Crystal  Symmetry  Method  Calculated smallest direct gap [eV]  experiment
NaV2O5  Pmmn  GGA-PBEsol  0.67  optical gap 0.9 eV (single crystal, 300 K, ellipsometry)
α-Cs$_{3}$Sb$_{2}$Cl$_{9}$  P321  B3LYP  3.81  Cs3Sb2Cl9 (orthorhombic beta phase, Pnma): optical gap 2.98 eV (UV-vis diffuse reflectance)